TaC [P63/mmc], started as NiAs type; PBEsol; DOS within ~0.2 eV of EF 0.419 states/eV per atom; average electron speed at the Fermi level 4.734 10⁵ m/s; isotropic shear modulus μ (Hill approximation) 184.0 GPa; E_VRH 462.2 GPa; E − E_rocksalt 364.7 meV/atom; VRH Poisson's ratio 0.256; vs observed: TaC (B1, Fm-3m): shear modulus 220 GPa (300 K); TaC (Fm-3m): Young's modulus 560 GPa, Poisson's ratio 0.24 (experiment of Brown et al. 1966)
Sc4IrCu2Zn [No. 166]; r2SCAN+SOC; DOS within ~0.2 eV of EF 0.628 states/eV per atom
Co2Pt4AuNi [P4mm]; HSE06; DOS within ~0.2 eV of EF 0.379 states/eV per atom; spin polarization near EF -38.05 %; largest local magnetic moment (spin contribution) 2.408 Bohr magnetons
Fe6TlGe [P4/mmm]; PBEsol; DOS within ~0.2 eV of EF 0.572 states/eV per atom; spin polarization near EF -60.06 %; largest local magnetic moment (spin contribution) 2.457 Bohr magnetons